Calculated properties

crystal	space group	theory	result	measured
Sc2Ni9In	R-3m	r2SCAN	local magnetic moment on Sc -0.07 Bohr magnetons	-
Cs₂RuF₈	No. 12	r2SCAN	local magnetic moment on Ru 1.62 Bohr magnetons	-
Ni₃Pt	No. 65	r2SCAN	local magnetic moment on Pt 0.34 Bohr magnetons	-
Ag₃NiCl₆	No. 148	r2SCAN+U	local magnetic moment on Ag -0.14 Bohr magnetons	-
CeRu₂Ge₂	No. 139	r2SCAN	local magnetic moment on Ce 0.90 Bohr magnetons; local magnetic moment on Ru -0.04 Bohr magnetons	ordered moment 1.96 μB (for Ce)
Ba3Sr12Mg	P4/mmm	r2SCAN	local magnetic moment on Mg -0.09 Bohr magnetons	-
CrZn₄	No. 87	r2SCAN	local magnetic moment on Cr 3.56 Bohr magnetons	-
Sr₂AmMoO₆	No. 14	r2SCAN+U	local magnetic moment on Am 5.18 Bohr magnetons; local magnetic moment on Mo 0.70 Bohr magnetons	-
Ca₈IrBi₂	No. 12	r2SCAN	local magnetic moment on Ir 0.12 Bohr magnetons	-
Li₃PuBr₈	No. 12	r2SCAN+rVV10	local magnetic moment on Pu 3.99 Bohr magnetons	-
Ba₂ZnPtO₆	No. 225	r2SCAN	local magnetic moment on Pt 0.57 Bohr magnetons; local magnetic moment on O 0.19 Bohr magnetons	-
Zr₂TiNbO	No. 123	r2SCAN	local magnetic moment on Ti 0.24 Bohr magnetons; local magnetic moment on Nb -0.12 Bohr magnetons	-